Calculated properties

compound, space group, case, method, result, measured
tetragonal Ir2FeHf3, P4/mmm, "+2.4% (001) biaxial strain, out-of-plane dimension fixed", PET-OMat-S (machine-learned potential), strain energy per atom 22.57 meV atom⁻¹; mean biaxial stress (tension positive) 8.552 GPa, -
cubic perovskite NbKO3, -, uniaxial strain ∥ [001]: +1%, DFT (PBEsol), volume 13 Å^3/atom, unstrained NbKO3 (P4mm): volume = 12.98 Å³/atom (diffraction)
monoclinic V2Sc2O7, C2/m, "AFM, alternating (110) planes", DFT (r2SCAN), highest spin moment of any atom 0.830 μB; relative energy vs. FM start 224.7 meV per V atom, -
tetragonal AgAu, I41/amd, input structure in space group I41/amd, DFT (PBEsol), volume 17 Å^3/atom, -
orthorhombic GaCuV2, Ama2, -, DFT (r2SCAN), volume 13 Å^3/atom, -
vacancy-ordered double perovskite SnK2I6, Fm-3m, -, HSE03, theoretical direct band gap 0.615 eV, -
AgAlO2, P63/mmc, -, DD-RSH-CAM, theoretical band gap 3.5 eV, "AgAlO2 (β, cristobalite type): band gap = 2.95 eV"
trigonal Ti3S4Te2, P3m1, using the Hf3S4Te2 cell parameters, r²SCAN+D3(BJ), average nearest-neighbor distance ⟨dNN⟩ 2.543 Å; d_avg (Ti site to first-shell neighbours) 2.467 Å, -
TiReCo4, F-43m, on the lattice of TiMnCo4, PBEsol+DMFT, largest local d moment surviving at long times in the paramagnet 0.392 μB; instantaneous d-shell moment (maximum over sites) 1.607 μB; mass enhancement m*/m 1.489, -
Ni2CuSn, Fm-3m, -, DFT (PBEsol), mean density of states in a window of roughly ±0.2 eV centred on EF 0.535 states/eV per atom; Fermi-surface average of vF 6.257 10⁵ m/s, -
monoclinic InSb3S2Te4, Pm, "+2% (001) biaxial strain, out-of-plane dimension fixed", HSE06+D3, theoretical band gap 0.7 eV, -
2H-NbS2, P63/mmc, uniaxial strain ∥ [1-100]: +1.5%, r²SCAN+D3(BJ), volume 19 Å^3/atom, -
trigonal AgNiCo, P3m1, -, DFT (PBEsol), mean density of states in a window of roughly ±0.2 eV centred on EF 1.218 states/eV per atom; Fermi-surface average of vF 2.743 10⁵ m/s; spin polarization near the Fermi level -73.51 %; highest spin moment of any atom 1.728 μB, -
trigonal ordered Al0.5Ga0.5N, P3m1, P3m1 atomic arrangement with 50% mixed pairs, PET-MAD-S 1.6+D3(BJ) (machine-learned potential), energy measured from that of the P3m1 ordering with an unlike-pair fraction of 25% -0.339 meV atom⁻¹, -
SnS, P21/m, -, rev-vdW-DF2, E_f -0.6 eV/atom, SnS (Pnma): formation enthalpy = -100 kJ/mol (298 K)
monoclinic BiAl2Rb2AsH2, Pm, uniaxial strain ∥ [010]: -1.6%, DFT (r2SCAN), CBM effective mass 0.15 m0, -
rhombohedral NbZr4CN4, R3m, "(0001) biaxial strain, ε = +1.2%", DFT (PBEsol), volume 12 Å^3/atom, -
orthorhombic CoTa2B2, Immm, using the Mo2CoB2 cell parameters, DFT (r2SCAN), average nearest-neighbor distance ⟨dNN⟩ 2.097 Å; ⟨d⟩ from the Ta site to its 15 NNs 2.614 Å, -
cubic CdBa2SeO6, Fm-3m, -, BEEF-vdW, G_Hill 56.92 GPa; polycrystalline Young's modulus (Hill) 145.1 GPa; C11 180.7 GPa; C12 70.39 GPa; C44 58.12 GPa; Poisson's ratio from the Hill-averaged bulk and shear moduli 0.274, -
cubic AuNi4Ti, F-43m, under 10 GPa pressure, DFT-LDA, theoretical band gap 0.0 eV, -
trigonal Ga6N4PAs, P3m1, -, N12, E_f -0.2 eV/atom, -
Ba3Nb2TiO9, P-3m1, at 10 GPa, vdW-DF-cx, theoretical band gap 0.0 eV, -
monoclinic ordered Cd0.1Hg0.1Zn0.8Se0.6Te0.4, C2, -, DFT (r2SCAN), volume 26 Å^3/atom, -
rhombohedral Ru12LaB6, R-3m, -, DFT (PBEsol), mean density of states in a window of roughly ±0.4 eV centred on EF 0.738 states/eV per atom; G_Hill 111.9 GPa; polycrystalline Young's modulus (Hill) 294.8 GPa; C11 420.3 GPa; C12 202.7 GPa; C13 190.1 GPa, -